Calculated properties

* Ge2SiN4 [P21/m, no. 11], +2% uniaxial strain along [100]: optB86b-vdW calculated direct band gap 2.731 eV
* Cs2LiSbI6 [Fm-3m, no. 225], -0.75% biaxial strain in the (001) plane: DFT (PBEsol) energy difference ΔE with respect to the unstrained lattice 0.466 meV atom⁻¹, average in-plane stress (σ_xx + σ_yy)/2 (tensile > 0) -0.250 GPa
* Ti3C2 [R3m, no. 160], +2% biaxial strain in the (0001) plane: optB86b-vdW electronic DOS in a window of about ±0.2 eV centered on the Fermi energy 0.460 states/eV per atom
* rock-salt LaP [Fm-3m], -2.4% biaxial strain in the (001) plane: DFT (PBEsol) calculated E_g 0.00 eV
* wurtzite ZnS [P63mc, no. 186]: r2SCAN meta-GGA hole eff. mass (directional harmonic avg.) 0.448 m₀, melting temperature 1866 K [observed: hole mass 1.4 m_e (along c, top); ZnS (phase not stated): melting point 1973 K (approximate)]
* Ba2SrZr3O9 [Cmmm, no. 65]: DFT (PBE) electron effective mass m* 0.47 m₀
* fcc Ru: DFT (PBEsol) (remark: doubtful) second-order elastic constant C12 253.4 GPa
* ordered CoSi0.25Ge0.75 [R3, no. 146], +3% biaxial strain in the (0001) plane: DFT (PBEsol) energy difference ΔE with respect to the unstrained lattice 23.05 meV atom⁻¹, average in-plane stress (σ_xx + σ_yy)/2 (tensile > 0) 10.09 GPa
* alpha-Ta: AM05 volume per atom 17.6 Å3/atom [observed: volume 18.06 Å³/atom (diffraction)]
* SnSSe [Cc], +1.6% uniaxial strain along [010]: r2SCAN meta-GGA calculated direct band gap 1.982 eV
* MnVAlSn2 [Cmce, no. 64]: DFT (PBE) ΔH_f -0.05 eV atom⁻¹
* ordered Ta0.5Nb0.5W [C2/c, no. 15]: revTPSS (remark: doubtful: it includes the strain energy of another functional's geometry) energy per atom referenced to the C2/m-ordered phase with 44% unlike pairs -0.770 meV atom⁻¹